GaAlAs2 in Cm, +0.75% uniaxial strain along [100] / CHGNet 0.3.0 (machine-learned potential) / strain energy: 0.136 meV/atom / uniaxial tensile stress (negative in compression): 0.260 GPa
cubic BiAuIn2 in F-43m / PET-MAD-S 1.6 (machine-learned potential) / formation energy from the elements: 0.08 eV per atom
monoclinic Zn5Mg3O8 in Pm, under +2.25% shear between [001] and [010] / PBEsol+D3 (remark: doubtful: the differences between the cells may be largely numerical noise or rounding) / electron effective mass: 0.24 m₀
TeSe3 in Fmmm / MACE-MPA-0 (machine-learned potential) / formation energy from the elements: 0.12 eV per atom
hexagonal MoWS2Se2 in P-6m2, ε_biax = -1.2% in the (0001) plane / rev-vdW-DF2 (remark: without LO-TO splitting) / top zone-centre optical mode: 423 cm^-1
Mo3Ge2Si4 in Fmm2 / MACE-MPA-0 (machine-learned potential) (remark: without LO-TO splitting) / top zone-centre optical mode: 366 cm^-1
CrFePtNi in Pmm2, +1.5% biaxial strain in the (100) plane, other dimensions held / r2SCAN / average nearest-neighbour interatomic distance: 2.550 angstrom / shortest Fe–X distance (X in the first shell): 2.484 angstrom / longest Fe–neighbour distance in the first coordination sphere: 2.858 angstrom
RuPtS4 in Cmmm / PBE / density of states within about 0.2 eV of the Fermi energy: 0.888 states/eV per atom
cubic RhSb3 in Im-3, ε_biax = +1.2% in the (001) plane / revTPSS / theoretical Eg: 0.00 eV
rhombohedral BiNaF4 in R-3m / LDA / lowest ω_opt(Γ) (< 0 if imaginary): 87.42 cm^-1
trigonal Cd2PI in P3m1, uniaxial strain ∥ [11-20]: +2% / LDA (remark: without LO-TO splitting) / top zone-centre optical mode: 305 cm^-1
trigonal GaAlIn2SSe3 in P3m1, uniaxial strain ∥ [1-100]: +0.8% / HSE06@PBE / theoretical direct gap Eg,dir: 1.257 eV
hexagonal CuIr in P-6m2, cell parameters taken from CoCu / PBEsol / average nearest-neighbour interatomic distance: 2.457 angstrom / mean bond length between the Ir site and its 12 nearest neighbours: 2.489 angstrom
alpha-Ti in P63/mmc, +0.8% biaxial strain in the (0001) plane / LDA (remark: without LO-TO splitting) / top zone-centre optical mode: 217 cm^-1
w-BN / HSE06 / theoretical direct gap Eg,dir: 9.895 eV [experiment: BN (hexagonal (layered), P63/mmc): smallest direct gap 6.42 eV (film, 300 K, photocurrent excitation spectroscopy)]
tetragonal Ni3Pt2Co3 in P-4m2, ε_biax = -2% in the (001) plane / PBEsol / net magnetic moment μ: 0.97 μ_B/atom
orthorhombic In2Sn2Au in C222 / PBEsol / formation energy from the elements: -0.14 eV per atom
hexagonal diamond Si in P63/mmc, -0.5% biaxial strain in the (10-10) plane / SCC-DFTB (tight binding) / atomic volume: 20.2 Å^3/atom [experiment: unstrained Si (Fd-3m): volume 20.02 Å³/atom (300 K, diffraction)]
monoclinic Mo2SiGe3 in Pm / PET-OMat-S (machine-learned potential) / lowest ω_opt(Γ) (< 0 if imaginary): 103.2 cm^-1
monoclinic Sn2Cu3Ag3 in Pm, uniaxial strain ∥ [001]: +2% / r2SCAN / density of states within about 0.2 eV of the Fermi energy: 0.247 states/eV per atom / strain energy: 0.763 meV/atom / uniaxial tensile stress (negative in compression): 0.840 GPa
orthorhombic PtCo3Fe4 in Cmmm / PBE / atomic volume: 12.3 Å^3/atom
Li4Fe4As3Bi in P4mm, -0.8% uniaxial strain along [001] / PBEsol / net magnetic moment μ: 0.11 μ_B/atom
monoclinic InSb3Se3Te3 in Cm / PBE+D3(BJ) (remark: doubtful: the gap is so narrow that the bands may be crossed or inverted) / theoretical Eg: 0.09 eV
AlBN2 in P-3m1 / HSE06 / theoretical direct gap Eg,dir: 3.370 eV